At the GW (G₀W₀@PBE) level, Sn2GeSiO8 (space group Cmmm) (-1.2% uniaxial strain along [001]) shows a calculated lowest direct bandgap of 3.318 eV.
At the PBE0 level, Ba₂ZrTiS₆ (space group P3̄m1) (-1.2% biaxial strain in the (11-20) plane) shows a calculated lowest direct bandgap of 0.733 eV.
At the HSE06@PBE level, pyrochlore yttrium pyrogermanate (-1.2% uniaxial strain along [111]) shows a calculated lowest direct bandgap of 5.255 eV.
At the DFT-PBE level, Al3As2Sb (space group I-4m2) shows a calculated lowest direct bandgap of 1.179 eV.
At the HSE06@PBE level, Cs₃BiSbBr₉ (space group P3m1) (+2.4% uniaxial strain along [1-100]) shows a calculated lowest direct bandgap of 2.969 eV.
Experimentally, unstrained AlN (hexagonal, P63mc) has a band gap of 6.0 eV. At the HSE06@PBE level, wurtzite AlN (space group P63mc) (+1.5% uniaxial strain along [11-20], other dimensions held) shows a calculated lowest direct bandgap of 5.352 eV.
In experiments on TlI (Cmcm), the band gap is 2.8 eV. At the GW (G₀W₀@PBE) level, thallium iodide (space group F4̄3m) shows a calculated lowest direct bandgap of 4.439 eV.
According to DFT-r2SCAN, Hf3TiO8 (space group P4/mmm) (on the lattice of Hf3ZrO8) has a calculated lowest direct bandgap of 1.712 eV.
At the HSE06@PBE level, Li4H4SeSO10 (space group P1) shows a calculated lowest direct bandgap of 6.413 eV.
At the DFT (LDA) level, a freestanding sheet of ordered Sn₀.₅Ge₀.₅S (on the lattice of SnGeSe2) shows a calculated lowest direct bandgap of 1.606 eV.
At the r²SCAN+D3(BJ) level, ordered MoS₀.₅Se₁.₅ (space group P3̄m1) shows a calculated lowest direct bandgap of 0.842 eV.
At the PBEsol+D3 level, ordered AlAs₀.₅Sb₀.₅ (space group R3m) (+1.6% biaxial strain in the (10-10) plane) shows a calculated lowest direct bandgap of 0.239 eV.
At the PBEsol+D3(BJ) level, Mg2SnSiN4 (space group I-4) (at 8 GPa) shows a calculated lowest direct bandgap of 2.850 eV.
When unstrained GeBi4Te7 (P-3m1) is measured, the band gap is 0.22 eV (0 K). At the DFT (LDA) level, GeBi4Te7 (space group P-3m1) (+3% biaxial strain in the (0001) plane) shows a calculated lowest direct bandgap of 0.202 eV.
Measurements on Cd0.25Zn0.75S (alloy, P63mc) find a band gap of 3.2 eV (film, optical absorption). According to PBEsol0, CdZn3S4 (space group P3m1) (+2.4% uniaxial strain along [0001]) has a calculated lowest direct bandgap of 3.019 eV.
According to DFT-HSE06, Sc₂InGaO₆ (space group R3) (+1.5% biaxial strain in the (0001) plane, other dimensions held) has a calculated lowest direct bandgap of 4.398 eV.
When unstrained SrTiO3 (perovskite, I4/mcm) is measured, the band gap is 3.26 eV (single crystal, 3 K, optical absorption). According to DFT-PBE, tetragonal SrTiO3 (space group I4/mcm) (+1.5% biaxial strain in the (001) plane, other dimensions held) has a calculated lowest direct bandgap of 1.871 eV.
At the GW (G₀W₀@PBE) level, SiGe (space group Pmna) (-2% biaxial strain in the (001) plane) shows a calculated lowest direct bandgap of 1.078 eV.
At the HSE06@PBE level, CsKH₂F₄ (space group I422) (+2.4% biaxial strain in the (001) plane) shows a calculated lowest direct bandgap of 8.651 eV.
In experiments on SiC (3C, F-43m), the smallest direct gap is 6.0 eV (298 K). At the GFN1-xTB (tight binding) level, 15R-silicon carbide shows a calculated lowest direct bandgap of 3.116 eV.
According to DFT-r2SCAN, ordered Ge₀.₁₂₅Si₀.₈₇₅ (space group P4̄3m) has a calculated lowest direct bandgap of 0.578 eV.
At the optB88-vdW level, titanium tetrachloride (space group P2/c) shows a calculated lowest direct bandgap of 2.329 eV.
According to PBE+D3, KMgH3 (space group Pm-3m) (+1.5% biaxial strain in the (001) plane) has a calculated lowest direct bandgap of 4.361 eV.
According to GW (G₀W₀@LDA), antifluorite Rb2Se (space group Fm-3m) has a calculated lowest direct bandgap of 3.411 eV.
According to DFT-PBEsol, Sc₂InAlO₆ (space group R3) (-1% biaxial strain in the (0001) plane) has a calculated lowest direct bandgap of 4.038 eV.
As measured, unstrained GaAs (sphalerite, F-43m) has a band gap of 1.42 eV (298 K). At the PW91 level, zinc-blende gallium arsenide (-2.4% biaxial strain in the (001) plane, other dimensions held) shows a calculated lowest direct bandgap of 0.309 eV.
At the HSEsol level, HfZrTi₂O₈ (space group Pmmm) (+2% biaxial strain in the (001) plane, other dimensions held) shows a calculated lowest direct bandgap of 3.247 eV.
According to DFT-PBEsol, Cd6Se5Te (space group Cm) (+1.6% biaxial strain in the (100) plane) has a calculated lowest direct bandgap of 0.544 eV.
According to PBE0@PBE, hafnium disulfide (space group P2₁/c) has a calculated lowest direct bandgap of 2.790 eV.
At the DFT-PBE level, Ba₄Hf₂ZrTiO₁₂ (space group I4mm) shows a calculated lowest direct bandgap of 2.706 eV.
According to PBE0, titanium orthosilicate (space group P2) has a calculated lowest direct bandgap of 6.505 eV.
According to DFT-PBEsol, Y₂SSe₂ (space group P6̄m2) (+2% biaxial strain in the (0001) plane) has a calculated lowest direct bandgap of 1.506 eV.